DFT results

Ti3HfO8 (space group Pm); HSE06; theoretical band gap: 4.51 eV
Ba2OsAlS6 (space group Fm-3m, No. 225); MACE-MPA-0 (machine-learned potential); volume: 22.0 Å³/atom
TaNbP2 (space group P-6m2, No. 187), under 3 GPa pressure; PBE; volume: 15.9 Å³/atom
Cu3In2AlO6 (space group C2/m, No. 12), uniaxially strained by +1.5% along [001]; PET-MAD-S 1.6 (machine-learned potential); energy relative to the unstrained cell: 0.870 meV/atom; uniaxial stress, positive in tension: 1.502 GPa
BaTiO3 (space group Amm2); GW (G₀W₀@PBE); theoretical band gap: 4.05 eV; vs lab value: BaTiO3 (P4mm): band gap = 3.25 eV
In4PSb3 (space group P3m1, No. 156), (0001) biaxial strain, ε = +1.6%; vdW-DF2; volume: 38.6 Å³/atom
Mg2SSe (space group P3m1, No. 156); HSE06@PBE; theoretical smallest direct gap: 3.671 eV
TaZrN2 (space group P3m1, No. 156); MACE-MPA-0 (machine-learned potential) (remark: doubtful: it relaxed to a cell whose proportions differ from the given one's by over 8%); bulk modulus: 174 GPa
ScAl2N3 (space group P6_3mc, No. 186), cell parameters taken from GaAl2N3; PBE; hole mass (harmonic mean over directions): 1.735 m_e
SrLaCuO4 (space group Cmmm, No. 65), (001) biaxial strain, ε = -1.6%; PBEsol; density of states within about 0.4 eV of the Fermi level: 0.245 states/eV per atom; energy relative to the unstrained cell: 5.357 meV/atom
TiAlN2 (space group R3m, No. 160); PET-MAD-S 1.6 (machine-learned potential); lowest optical phonon at the zone centre (negative if imaginary): 212.6 cm⁻¹
Sc5In2N7 (space group R-3m, No. 166), (0001) biaxial strain, ε = +1.5%; r²SCAN; hole mass (harmonic mean over directions): 0.606 m_e
β-Si3N4 (space group P6_3/m, No. 176), (11-20) biaxial strain, ε = +1.6%; GFN1-xTB (tight binding); energy relative to the unstrained cell: 6.139 meV/atom; mean in-plane stress, positive in tension: 5.345 GPa
LuCu2In (space group Fm-3m, No. 225), cell parameters taken from LuAu2In; vdW-DF-C09; density of states within about 0.2 eV of the Fermi level: 0.422 states/eV per atom; mean Fermi velocity: 7.208 10⁵ m/s
Hf4TiC2N3 (space group R3m, No. 160), uniaxially strained by +0.75% along [0001]; r²SCAN; lattice constant a: 3.204 Å; lattice constant c: 39.23 Å; density: 11.82 g/cm³; mean distance to the nearest neighbour: 2.242 Å; shortest distance from Ti to its first shell of neighbours: 2.192 Å; longest distance from Ti to its first shell of neighbours: 2.223 Å
TiZr2O6 (space group P-3m1, No. 164); LDA; theoretical smallest direct gap: 2.016 eV
Cd2STe (space group P3m1), +1.5% biaxial strain in the (0001) plane; Stillinger-Weber (force field); energy relative to the unstrained cell: 3.823 meV/atom; mean in-plane stress, positive in tension: 1.401 GPa
cotunnite-type BaH2; PET-OMat-S+D3(BJ) (machine-learned potential); volume: 18.1 Å³/atom; vs lab value: volume = 18.54 Å³/atom (diffraction)
GeSb2Te4 (space group R-3m); LAK; formation energy: 0.13 eV/atom; vs lab value: formation enthalpy = -0.1172 eV/atom (layered tetradymite-like, 298 K, silver-saturated, extrapolated from 455-505 K, EMF of galvanic cells)
Nd2V2O7 (space group Fd-3m, No. 227), (001) biaxial strain, ε = +3%; PBEsol; spin polarisation near the Fermi level: 99.02 %; largest spin moment on one atom: 2.871 μB; mean in-plane stress, positive in tension: 9.007 GPa
L21 ZrCu2Al; LDA (remark: doubtful: it includes the strain energy of another functional's geometry); formation energy: -0.36 eV/atom
IrCu6Al (space group R-3m); WC (remark: doubtful: it includes the strain energy of another functional's geometry); formation energy: 0.02 eV/atom
β-TeO3, (0001) biaxial strain, ε = -3%; HSE06@PBE; theoretical band gap: 2.71 eV; vs lab value: unstrained TeO3 (R-3c): band gap = 3.1 eV (reanalysis of a published diffuse reflectance spectrum)
Ti3Pb (space group P6_3/mmc, No. 194); SevenNet-0 (machine-learned potential); volume: 18.8 Å³/atom